According to r2SCAN+D3(BJ), C5H8O3S2 in P21/c (at 2 GPa) has a volume of 9.5 Å³ per atom. Experimentally, C5H8O3S2 (P21/c) at ambient pressure has a volume of 11.37 Å³/atom (150 K, diffraction).

According to OFR2, NaTe in P63/mmc (at 0.5 GPa) has a volume of 30.6 Å³ per atom.